crystal, symmetry, case, experimental value, theory, calculated band gap Eg [eV]
(110) zinc-blende boron nitride surface, -, d_slab = 11.5 Å, "bulk BN (zincblende, F-43m): band gap = 6.4 eV (300 K)", non-SCC DFTB+LJ (tight binding), 3.80
(010) orthorhombic Hf4CN surface, "Cmmm, orthorhombic", d_slab = 3.8 Å, -, PBE, 0.00
monoclinic ZrO2, P21/c, -, band gap = 5.5 eV, PBEsol, 3.56
(001) tetragonal scheelite bismuth orthovanadate surface, "I4_1/a, tetragonal", d_slab = 11.6 Å, -, r2SCAN, 2.47
orthorhombic ZrNb2, "Fmmm, orthorhombic", -, -, PW91, 0.00
(0001) beta-germanium(IV) nitride surface, "P6_3/m, hexagonal", d_slab = 7.7 Å, -, HSE06@PBE, 2.06
monoclinic InGa2Al2PAs4, "Cm, monoclinic", -, -, PBE0@PBE, 2.09
GeSn2N4, P21/m, -, -, PBEsol, 0.53